DFT results

Task: estimate the GAM result for Ba2BiInS5 in Cmc21.
Answer: heat of formation -1.09 eV per atom

Task: estimate the DFT (r2SCAN) result for ZrNiF6 in R-3, no. 148 (remark: doubtful).
Answer: CBM effective mass 1.79 m_e

Q: What does hybrid DFT (HSE06) give for Pt3Co in C2/m, no. 12?
A: The electronic density of states near the Fermi level (within about 0.2 eV) is 0.484 states/eV per atom, the near-EF spin polarization is -40.75 %, the Hill-averaged shear modulus GH is 88.78 GPa, the modulus of elasticity (Hill average) is 235.6 GPa, the max. atomic spin moment ms is 2.469 μ_B and the νH is 0.327.
When Pt3Co (Pm-3m) is measured, the ordered moment is 1.64 μB (for Co, polarized neutron diffraction).

Task: estimate the DFT-PBEsol result for AlPdO2 in P63/mmc, no. 194.
Answer: bulk resistivity at room temperature 3.4 uOhm cm

Task: estimate the DFT-PBEsol result for Ga5N3As2 in R3m, no. 160 (at 2.5 GPa).
Answer: volume per atom 15.0 A^3/atom

Task: estimate the hybrid DFT (HSE06) result for Lu2Ge2O7 in C2/m.
Answer: calculated electronic band gap 5.75 eV

Q: What does DFT-PBEsol give for ZrAg in P-3m1, no. 164?
A: The volume per atom is 19.3 A^3/atom.
Measurements on ZrAg (P4/nmm) find a volume of 19.85 Å³/atom (diffraction).

Task: estimate the DFT-PBEsol result for PtCu3 in Pmm2, no. 25.
Answer: electronic density of states near the Fermi level (within about 0.2 eV) 0.339 states/eV per atom, average vF 6.262 10⁵ m/s, directionally averaged bare plasma frequency 5.954 eV and orientation-averaged ρλ product 10.38 10⁻¹⁶ Ω m²

Q: What does HSE06+BSE give for V2SrBa2O8 in R-3m, no. 166?
A: The binding energy of the lowest Q = 0 exciton is 1.980 eV, the optical gap (lowest bright exciton) is 4.048 eV and the refractive index at 589 nm including excitonic effects is 1.992.

Q: What does DFT (LDA) give for SnFBr in C2/m, no. 12 (remark: without LO-TO splitting)?
A: The ω_max(Γ) is 278 1/cm.

Task: estimate the MACE-MPA-0 (machine-learned potential) result for tetragonal RuSrO3 in I4/mcm, no. 140 (+2% [001] uniaxial strain) (remark: without LO-TO splitting).
Answer: ω_max(Γ) 594 1/cm

Task: estimate the r²SCAN+D4 result for K2CaCl4 in C2/m (+2% biaxial strain in the (010) plane).
Answer: calculated electronic band gap 5.73 eV